Computed values

crystal & space group & case & theory & remark & result & observed \\
\hline
KBaFe$_4$As$_4$ & No. 12 & +2.25% biaxial strain in the (100) plane, other dimensions held & MACE-MPA-0 (machine-learned potential) & - & energy relative to the unstrained cell 10.85 meV/atom; mean in-plane stress, positive in tension 3.711 GPa & - \\
SrSnO$_2$ & No. 99 & - & SevenNet-l3i5+D3(BJ) (machine-learned potential) & doubtful: it relaxed to a cell whose proportions differ from the given one's by over 8% & elastic constant C11 78.60 GPa; elastic constant C12 95.40 GPa; elastic constant C13 52.74 GPa; elastic constant C33 60.52 GPa; elastic constant C44 25.99 GPa & - \\
L12-ordered Fe$_3$Pt & - & +2.4% biaxial strain in the (001) plane, other dimensions held & WC & - & net moment 2.16 μB/atom & unstrained Fe3Pt (Cu3Au type, Pm-3m): saturation moment per atom = 2.24 μB (0 K, ordered state) \\
InB$_3$N$_2$As$_2$ & No. 160 & - & PET-OMat-S (machine-learned potential) & without LO-TO splitting & top optical phonon 963 cm-1 & - \\
PtTe2 & - & sheet & r2SCAN meta-GGA & - & electron affinity 4.09 eV & - \\
Ru$_4$SiPd & No. 187 & - & r2SCAN meta-GGA & - & density of states within about 0.2 eV of the Fermi level 0.861 states/eV per atom; spin polarisation near the Fermi level -24.61 %; largest spin moment on one atom 1.084 μB & - \\
tungsten dioxide & - & free-standing 2D crystal & HSEsol & - & calculated band gap 2.05 eV & - \\
zincochromite (zinc chromite) & - & +1.2% biaxial strain in the (001) plane & MACE-MPA-0 (machine-learned potential) & not the ground state & volume 11.0 Å³/atom & unstrained ZnCr2O4 (Fd-3m): volume = 10.32 Å³/atom (298 K, diffraction) \\
Ni$_2$Cu$_3$Al$_2$ & No. 160 & - & DFT (PBEsol) & - & energy of formation -0.12 eV/atom & - \\
NaZnAs & No. 129 & +2.25% biaxial strain in the (001) plane, other dimensions held & SevenNet-l3i5 (machine-learned potential) & without LO-TO splitting & top optical phonon 172 cm-1 & - \\
ordered Hf$_{0.5}$Zr$_{0.5}$O$_2$ & No. 4 & +1.6% biaxial strain in the (100) plane, other dimensions held & PET-OMAD-S (machine-learned potential) & - & energy relative to the unstrained cell 8.478 meV/atom; mean in-plane stress, positive in tension 7.148 GPa & - \\
1T-nickel ditelluride & - & +1% biaxial strain in the (0001) plane & PBE+D3(BJ) & - & strain normal to the (0001) plane -1.051 % & - \\
Pt2Al3 & P-3m1 & -2.4% biaxial strain in the (0001) plane & DFT (PBEsol) & - & lattice constant a 4.106 Å; lattice constant c 5.282 Å; density 10.14 g/cm³; mean distance to the nearest neighbour 2.517 Å; shortest distance from Pt to its first shell of neighbours 2.514 Å; longest distance from Pt to its first shell of neighbours 2.961 Å & unstrained Pt2Al3 (Ni2Al3 type, P-3m1): a = 4.207, c = 5.173 Å (powder XRD with LaB6 standard); unstrained Pt2Al3 (phase not stated): density = 9.862 g/cm³ (phase stable below 1794 K, X-ray) \\
HfTi$_2$VO$_8$ & No. 44 & - & WC & - & density of states within about 0.4 eV of the Fermi level 0.273 states/eV per atom; spin polarisation near the Fermi level 92.45 %; largest spin moment on one atom 0.931 μB & - \\
K3ScCl6 & Fm-3m & - & DFT (PBEsol) & - & volume 30.5 Å³/atom & - \\
CdZn$_5$S$_6$ & No. 156 & - & PET-OMAD-S (machine-learned potential) & - & volume 20.1 Å³/atom & - \\